Calculations on silver(III) oxide in Fdd2, no. 43 (ε$_{biax}$ = -1% in the (100) plane) with DFT (PBEsol) yield a volume of 12.2 Å³/atom. Experiment gives unstrained Ag2O3 (Fdd2) a volume of 12.36 Å³/atom (diffraction). Calculations on In4 Li1 Y5 in P4/mmm, no. 123 (at 1 GPa) with DFT (PBEsol) yield a volume of 24.8 Å³/atom.